DFT results

In the lab, unstrained MgO (rocksalt, Fm-3m) shows a highest zone-centre phonon of 396.5 cm⁻¹ (single crystal, 295 K, infrared reflectance). GGA-PBE predicts that wurtzite MgO (ε_biax = -2% in the (101̄0) plane) (remark: without LO-TO splitting) has a highest-frequency Γ mode without LO–TO splitting of 532 1/cm.

GFN1-xTB (tight binding) gives BAs (P63/mmc) (+3% biaxial strain in the (0001) plane) an energy difference ΔE with respect to the unstrained lattice of 47.51 meV per atom and an average in-plane normal stress (+ tensile, − compressive) of 13.57 GPa.

As measured, HfGeO4 (I41/a) has a volume of 10.34 Å³/atom (diffraction). DFT-LDA predicts that scheelite-type HfGeO₄ has a mean atomic volume of 10 A^3/atom.

GGA-PBEsol gives tetragonal ordered Zr₀.₇₅Ti₀.₂₅O₂ (I4̄2m, #121) a hole effective mass (harmonic mean over directions) of 1.592 mₑ.

r2SCAN meta-GGA predicts that Hf5Nb3C8 (P4mm) has a calculated band-gap energy of 0.0 eV.

PET-OMat-S (machine-learned potential) gives monoclinic zirconium titanium platinum silicide ZrTi₆PtSi₈ (Pm, #6) a heat of formation of -0.7 eV per atom.

PET-MAD-S 1.6 (machine-learned potential) predicts that Nb5MoC3As3 (P3m1) has a C44 of 104.6 GPa, a Voigt-Reuss-Hill Poisson ratio ν_VRH of 0.296, a longitudinal acoustic velocity (polycrystalline average) of 6.358 km s⁻¹, a transverse elastic wave velocity in the polycrystal of 3.424 km s⁻¹ and a Debye characteristic temperature from elastic data of 471.2 K.

PET-OMat-S (machine-learned potential) predicts that monoclinic gold tin antimonide Au₃Sn₂Sb₂ (Cm, #8) (remark: without LO-TO splitting) has a highest-frequency Γ mode without LO–TO splitting of 131 1/cm.

MACE-MPA-0 (machine-learned potential) gives 4H-SiC (P6₃mc, #186) (+2.4% axial strain along [11̄00] at fixed cross-section) an energy difference ΔE with respect to the unstrained lattice of 8.555 meV per atom and a σ (uniaxial, tension positive) of 10.73 GPa.

GGA-PBEsol gives CuZn4As3 (P-6m2) a heat of formation of 0.1 eV per atom.

GGA-PBEsol predicts that rhombohedral In₄Al₃P₃As₄ (R3m, #160) has a mean atomic volume of 25 A^3/atom.

GGA-PBEsol gives HfZr2NbO8 (P-4m2) (at 12 GPa) (remark: doubtful) a density of states within about 0.4 eV of the Fermi energy of 0.250 states/eV per atom.

PET-OMat-S (machine-learned potential) predicts that hexagonal RbSn₂AsBr₂ (P6̄m2, #187) has a lowest ω_opt(Γ) (< 0 if imaginary) of 34.54 1/cm.

GGA-PBE predicts that rhombohedral KGdSeTe (R3m, #160) (ε_biax = +0.75% in the (0001) plane) has a maximum local spin moment of 6.762 μB, an energy difference ΔE with respect to the unstrained lattice of 0.651 meV per atom and an average in-plane normal stress (+ tensile, − compressive) of 0.476 GPa.

MACE-MPA-0 (machine-learned potential) predicts that tetragonal magnesium tin cadmium selenide Mg₂SnCdSe₄ (P4/mmm, #123) has a lowest ω_opt(Γ) (< 0 if imaginary) of 33.47 1/cm.

MACE-MPA-0 (machine-learned potential) predicts that Ba2PbTiO6 (P4mm) has a mean atomic volume of 15 A^3/atom.

GGA-PBEsol predicts that NbCo (P-6m2) has a density of states within about 0.2 eV of the Fermi energy of 1.262 states/eV per atom, a ⟨vF⟩ of 3.222 10⁵ m/s, a spin polarization near EF of -11.75 % and a maximum local spin moment of 0.697 μB.

LDA (VWN) predicts that trigonal Al₂GaP₂As (P3m1, #156) (ε_biax = +3% in the (101̄0) plane) has a calculated smallest valence-to-conduction band gap at the same k-point of 0.855 eV.

vdW-DF-cx gives tetragonal ordered Ge₀.₅Sn₀.₅O (P4mm, #99) a bulk modulus of 43 GPa.

GGA-PBEsol predicts that orthorhombic BaSrZrTiO₆ (Pmm2, #25) (uniaxial [001] strain of -1.6%) has a hole effective mass (harmonic mean over directions) of 1.294 mₑ, an energy difference ΔE with respect to the unstrained lattice of 2.653 meV per atom and a σ (uniaxial, tension positive) of -3.987 GPa.

GGA-PBE predicts that orthorhombic intermetallic Nb₃Ru₆Co₂Ni (Pmm2, #25) has a lattice parameter a of 3.825 Å, a b lattice parameter of 3.845 Å, a c-axis lattice parameter of 11.34 Å, a density ρ of 10.57 g/cc, a nearest-neighbor distance averaged over all atoms of 2.667 Å and a shortest bond length from Ru to its first coordination sphere of 2.632 Å.

Measurements on VTe2 (P-3m1) find a = 3.689, c = 6.405 Å (CdI2 type). GGA-PBEsol gives 1T-VTe₂ a density ρ of 7.164 g/cc, a nearest-neighbor distance averaged over all atoms of 2.667 Å, a lattice parameter a of 3.557 Å, a c-axis lattice parameter of 6.475 Å and a ⟨dNN⟩ (V site, 6-fold coordination) of 2.667 Å.

GGA-PBE gives rhombohedral copper manganese oxide Cu₆MnO₈ (R3̄m, #166) (using the Ni₆MnO₈ cell parameters) (remark: doubtful) a maximum local spin moment of 2.381 μB.

GGA-PBEsol gives CuPt-ordered In₀.₅Ga₀.₅As (ε_biax = +1.5% in the (0001) plane) a lattice parameter a of 4.218 Å, a c-axis lattice parameter of 20.26 Å, a density ρ of 5.338 g/cc, a nearest-neighbor distance averaged over all atoms of 2.512 Å, a shortest bond length from As to its first coordination sphere of 2.450 Å and a distance from arsenic to the furthest atom in its first coordination sphere of 2.638 Å.

MACE-MPA-0 (machine-learned potential) gives Sc2Ga2As3N (I4/mmm) a mean atomic volume of 18 A^3/atom.

GFN1-xTB (tight binding) predicts that cubic ordered Si₀.₅Sn₀.₅ (Pm3̄m, #221) has a mean atomic volume of 17 A^3/atom.

Measurements on Cd (A3, P63/mmc) at ambient pressure find a Young's modulus of 49.9 GPa. Measurements on Cd (P63/mmc) at ambient pressure find a shear modulus of 24.1 GPa. WC predicts that cubic Cd (Fm3̄m, #225) (under an applied pressure of 8 GPa) has a density of states within about 0.2 eV of the Fermi energy of 0.344 states/eV per atom, a VRH shear modulus G of 16.79 GPa, a Young's modulus (Voigt–Reuss–Hill average) of 48.10 GPa, a C11 of 159.4 GPa, a C12 of 98.91 GPa and a C44 of 11.07 GPa.

SevenNet-0 (machine-learned potential) predicts that hexagonal hafnium niobium nitride HfNbN₂ (P6̄m2, #187) has a C44 of 117.1 GPa, a Voigt-Reuss-Hill Poisson ratio ν_VRH of 0.352, a longitudinal acoustic velocity (polycrystalline average) of 6.164 km s⁻¹, a transverse elastic wave velocity in the polycrystal of 2.944 km s⁻¹ and a Debye characteristic temperature from elastic data of 439.8 K.

GGA-PBE predicts that AlBN2 (P3m1) has a calculated band-gap energy of 4.2 eV.

GGA-PBEsol predicts that monoclinic Nb₃AsP₂ (C2, #5) (ε_biax = +1.6% in the (100) plane) has a calculated band-gap energy of 0.0 eV.

GFN1-xTB (tight binding) gives CuAu-ordered GaP₀.₅As₀.₅ a mean atomic volume of 23 A^3/atom.

Experimentally, unstrained Si3N4 (amorphous) has a static permittivity of 7.5 (298 K). GGA-PBE gives willemite-II Si₃N₄ (ε_biax = -1% in the (111) plane) an εs of 9.